DFT-PBE run on HfSiC2 (P63mc, No. 186) finished: E_form = -0.08 eV/atom
DFT-PBEsol run on GePb3 (P-4m2) finished: volume = 35.9 A^3/atom
DFT-PBE run on ordered Ag3Zn0.5Mg0.5 (P4/mmm, No. 123) finished: density ρ = 8.739 g cm⁻³, avg. NN distance rNN = 2.890 angstrom, unit-cell parameter a = 4.154 angstrom, lattice constant c = 8.116 angstrom, average of the 12 shortest interatomic distances from the Mg site = 2.933 angstrom
DFT-PBEsol run on WSeTe, sheet, +4.8% biaxial strain in its plane finished: ΔE vs. the undeformed cell = 55.87 meV atom⁻¹, mean normal membrane stress (tension positive) = 5.191 N/m
hybrid DFT (HSE06) run on BaSrHfTiO6 (P4/nmm), -0.75% biaxial strain in the (001) plane finished: theoretical lowest direct bandgap = 3.342 eV
PBE+D3(BJ) run on VSe2 (P-3m1, No. 164), +4.5% shear strain between [11-20] and [1-100] finished: magnetic moment = 0.00 μB/atom
PET-OMAD-S (machine-learned potential) run on ordered In0.5Sc0.5N (P3m1, No. 156), at 6 GPa finished: volume = 14.2 A^3/atom
DFT (LDA) run on α-GeTe (R3m), -2.4% biaxial strain in the (0001) plane, other dimensions held (remark: without LO-TO splitting) finished: highest-frequency Γ mode without LO–TO splitting = 139 cm^-1; vs experiment: unstrained GeTe (rhombohedral ferroelectric, R3m): highest zone-centre phonon 127 cm⁻¹ (Raman scattering)
hybrid DFT (HSE06) run on ordered Hf0.5Ti0.5O2 (P-4m2, No. 115), at 6 GPa finished: theoretical VBM–CBM gap = 3.92 eV; vs experiment: Hf0.5Ti0.5O2 (orthorhombic, Pbcn): optical gap 3.42 eV (film, annealed, indirect allowed transition, XPS Hf:Ti 0.38:0.62, optical absorption)
HSE06@PBE run on BiSbSe3 (Cc, No. 9), +1% biaxial strain in the (100) plane finished: theoretical lowest direct bandgap = 1.593 eV
PBE+U run on GdPtGe2 (Immm, No. 71) finished: volume = 20.0 A^3/atom
DFT-PBEsol run on Ni8CO (P4/mmm, No. 123) finished: volume = 10.1 A^3/atom
AM05 run on Ge5SiN8 (R-3m) finished: theoretical VBM–CBM gap = 2.11 eV
r²SCAN+D3(BJ) run on Zr3Se2S4 (P-1), +0.5% biaxial strain in the (001) plane finished: unit-cell parameter a = 6.452 angstrom, b = 6.452 angstrom, lattice constant c = 7.009 angstrom, density ρ = 4.314 g cm⁻³, avg. NN distance rNN = 2.591 angstrom, distance from selenium to the closest atom in its first coordination shell = 2.691 angstrom
DFT-PBE run on In2GaAs3 (Imm2, No. 44), on the lattice of In2GaSb3 finished: avg. NN distance rNN = 2.746 angstrom, average of the 4 shortest interatomic distances from the As site = 2.814 angstrom
revPBE run on BaSrPb2O6 (Cmmm) (remark: doubtful: it includes the strain energy of another functional's geometry) finished: E_form = -1.51 eV/atom
PET-MAD-S 1.6 (machine-learned potential) run on TaO2F (P42/mmc, No. 131), -2.4% biaxial strain in the (100) plane, other dimensions held finished: ΔE vs. the undeformed cell = 33.51 meV atom⁻¹, average in-plane stress (tensile positive) = -16.00 GPa
DFT-PBEsol run on YScAlN3 (Imm2, No. 44), -1% biaxial strain in the (010) plane finished: maximum first-shell bond length around scandium = 2.339 angstrom, lattice strain Δd/d0 of the (010) planes = 0.718 %
DFT-PBEsol run on LiLa2FeO6 (R-3, No. 148), -2.4% biaxial strain in the (0001) plane finished: me* = 1.01 mₑ
DFT (r2SCAN) run on IrCoNi2Si4 (Pm, No. 6) (remark: doubtful: it includes the strain energy of another functional's geometry) finished: E_form = -0.52 eV/atom
CHGNet 0.3.0 (machine-learned potential) run on zinc-blende CdS, +2% biaxial strain in the (001) plane finished: volume = 26.5 A^3/atom; vs experiment: unstrained CdS (F-43m): volume 24.81 Å³/atom (diffraction)
DFT-PBEsol run on Li2SbNbO6 (P4/m, No. 83) finished: me* = 0.35 mₑ
hybrid DFT (HSE06) run on YScO3 (P3m1, No. 156) finished: theoretical lowest direct bandgap = 5.624 eV
DFT-PBEsol run on GaAlNAs (P3m1, No. 156), +4.5% uniaxial strain along [1-100] finished: unit-cell parameter a = 3.667 angstrom, lattice constant c = 5.959 angstrom, density ρ = 4.603 g cm⁻³, avg. NN distance rNN = 2.048 angstrom, distance from arsenic to the closest atom in its first coordination shell = 2.354 angstrom, maximum first-shell bond length around arsenic = 2.442 angstrom